Simulation summary

With r²SCAN+SOC, we obtain for the (110) facet of NbW<sub>2</sub>Ge<sub>2</sub>Si<sub>4</sub> (I4mm) (thickness t = 4.6 Å) a DOS near E<sub>F</sub> (about ±0.2 eV) of 0.533 states/eV per atom.
Calculations on a sheet of Hf3TiS4Se4 (Cm) (2 layers) with rVV10 yield a cleavage energy of 0.43 J/m2.
With HSE03, we obtain for the (001) facet of TaSn (P2<sub>1</sub>3) (thickness t = 10.8 Å) a theoretical energy gap of 0.00 eV.
With r²SCAN+rVV10, we obtain for Tl<sub>2</sub>SnF<sub>2</sub>BrCl<sub>3</sub> (C2) a m<sub>h</sub>* (harmonic average over directions) of 0.757 mₑ and a mixing energy relative to Tl<sub>2</sub>SnF<sub>2</sub>Cl<sub>4</sub> and Tl<sub>2</sub>SnF<sub>2</sub>Br<sub>4</sub> in the C2/m structure of 0.915 meV atom⁻¹.
Calculations on Co7B3 (P63mc) with HSE06 (remark: doubtful: the cells may be in different spin or electronic states, so their differences needn't come from the stated change) yield a DOS near E<sub>F</sub> (about ±0.4 eV) of 0.175 states/eV per atom, a spin polarization near the Fermi level of 5.27 % and a maximum local spin moment of 1.832 μB.
With HSEsol, we obtain for the (10-10) facet of Nb<sub>2</sub>Co<sub>3</sub>Al (P6<sub>3</sub>/mmc) (thickness t = 8.4 Å) a WF of 4.36 eV.
With HISS, we obtain for GaAl<sub>4</sub>As<sub>3</sub>Sb<sub>2</sub> (I-4m2) a theoretical min. direct gap of 1.882 eV.
Calculations on Bi substituting for Sn (5-fold site) in LaNiAuSn2 (Cmme) (1 in 12) with HSE06 yield a substitutional energy of 0.34 eV.
With PET-OMAD-S (machine-learned potential), we obtain for a neutral scandium vacancy (VSc) (next to 2 B, 2 Br and 2 Cl) in Sc<sub>4</sub>BBrCl<sub>4</sub> (C2/m) (30-atom cell, μ<sub>i</sub> = μ<sub>i</sub>(pure element)) a ΔE<sub>f</sub> of 3.07 eV.
Calculations on YAlO<sub>2</sub>S (P4mm) with r2SCAN yield an a of 3.650 Å and a cell parameter along the c axis of 5.477 Å.
Calculations on Hf<sub>2</sub>N<sub>2</sub>Se (P6<sub>3</sub>/mmc) with r2SCAN yield an E<sub>form</sub> of -1.90 eV/atom.
Calculations on CoPt2Ni2Si4 (P3m1) with HISS yield a theoretical energy gap of 0.00 eV.
With r2SCAN, we obtain for calcium substituting for strontium (CaSr) in SrMgPt<sub>2</sub>Zn (I-4m2) (substituted fraction x = 1/5) a DOS near E<sub>F</sub> (about ±0.4 eV) of 0.330 states/eV per atom.
Calculations on Nb substituting for Sb in Sb2Se2Te (R-3m) (1 in 14) with SevenNet-0 (machine-learned potential) (remark: doubtful: it includes the strain energy of another functional's geometry) yield a substitutional energy of -0.92 eV.
With optPBE-vdW, we obtain for SrMg6Zn4 (P-6m2) a DOS near E<sub>F</sub> (about ±0.4 eV) of 0.382 states/eV per atom.
With r2SCAN, we obtain for Ba<sub>7</sub>Al<sub>10</sub> (R-3m) an a of 6.057 Å and a cell parameter along the c axis of 49.41 Å.
With PBEsol+DMFT, we obtain for the (0001) facet of FeCo<sub>4</sub> (P-3m1) (thickness t = 20.2 Å) a theoretical energy gap of 0.00 eV.
With r2SCAN, we obtain for a neutral tantalum-on-niobium antisite defect (TaNb) in TiTaNb<sub>2</sub>Co<sub>8</sub> (P-4m2) (simulation box of 24 atoms) a mean radial shift ⟨Δr⟩ of the defect's first neighbours (negative if inward) of -0.002 Å and a largest displacement magnitude among host-lattice atoms of 0.018 Å.
Calculations on a neutral phosphorus vacancy (VP) (site 1 of 4) in P (Amm2) (simulation box of 24 atoms) with HSE06+D3(BJ) (remark: doubtful: the moment doesn't fit the electron count, so bands are partly filled on this k-mesh) yield a theoretical largest gap near E<sub>F</sub> of 1.635 eV, a theoretical highest occupied to lowest unoccupied eigenvalue gap of 0.000 eV, a total spin magnetic moment of the cell of 0.750 μB and a maximum local spin moment of 0.076 μB. In the lab, undoped P (black phosphorus (orthorhombic, layered), Cmce) shows a band gap of 0.28 eV (12 K, FTIR reflectivity).
Calculations on the (100) facet of GaBiO<sub>4</sub> (Cmmm) (thickness t = 9.9 Å) with PBEsol+D3 (remark: doubtful: it includes the strain energy of another functional's geometry) yield a surface formation energy of 1.65 J/m2.
Calculations on the (010) surface of BaWN3 (C2/m) (7.7 Å film) with PET-OMat-S (machine-learned potential) yield a surface formation energy of 0.61 J/m2.
Calculations on the (10-11) facet of Mg<sub>7</sub>In<sub>2</sub> (P-31m) (thickness t = 8.1 Å) with r2SCAN yield a DOS near E<sub>F</sub> (about ±0.2 eV) of 0.413 states/eV per atom.
With HSE06, we obtain for titanium substituting for gallium (TiGa) in Ga<sub>2</sub>S<sub>2</sub>Te (I4<sub>1</sub>md) (substituted fraction x = 1/12) an a of 7.193 Å, a cell parameter along the c axis of 10.33 Å, an average bond length at the dopant site (4 nearest neighbors) of 2.454 Å and a volume change per atom of 1.369 %.
With HSE06, we obtain for zinc substituting for nickel (ZnNi) in Ni<sub>3</sub>CuS<sub>8</sub> (R-3) (substituted fraction x = 1/6) a spin polarization near the Fermi level of 95.30 %, a total spin magnetic moment of the cell of 8 μB and a maximum local spin moment of 1.510 μB.
With r2SCAN, we obtain for ordered PbS<sub>0.2</sub>Se<sub>0.8</sub> (I4/m) a volume per atom of 28.9 Å^3/atom.
With HSE06, we obtain for boron substituting for carbon (BC) (next to 6 Ti) in Ti<sub>3</sub>TaAl<sub>2</sub>C<sub>2</sub> (P3m1) (x_B = 25%) a DOS near E<sub>F</sub> (about ±0.4 eV) of 0.325 states/eV per atom.
With vdW-DF3-opt1, we obtain for Na<sub>3</sub>HgF<sub>6</sub> (R3) (remark: doubtful: the average over energy may be far from the value at the Fermi level itself, and can even change the other way) a DOS near E<sub>F</sub> (about ±0.4 eV) of 0.548 states/eV per atom.
Calculations on AcFBrI (R3m) with rVV10 yield a G<sub>VRH</sub> of 13.99 GPa, a Hill-averaged Young's modulus of 36.03 GPa, an elastic stiffness constant C<sub>11</sub> of 78.67 GPa, an elastic stiffness constant C<sub>12</sub> of 33.27 GPa and an elastic stiffness constant C<sub>13</sub> of 11.83 GPa.
With rVV10, we obtain for Ni5GeS2 (I4/mmm) a volume per atom of 14.1 Å^3/atom.
Calculations on the (110) facet of YbPtSb (F-43m) (thickness t = 6.9 Å) with r2SCAN yield a WF of 3.78 eV.
With HSE12, we obtain for the (100) facet of Hf<sub>4</sub>ZrC<sub>2</sub>N<sub>3</sub> (C2/m) (thickness t = 9.3 Å) a DOS near E<sub>F</sub> (about ±0.2 eV) of 0.231 states/eV per atom.
With HSE06, we obtain for the (110) facet of Sc<sub>4</sub>AgZn (P4/mmm) (thickness t = 6.9 Å) (remark: doubtful: the differences between the cells may be largely numerical noise or rounding) a WF of 3.13 eV.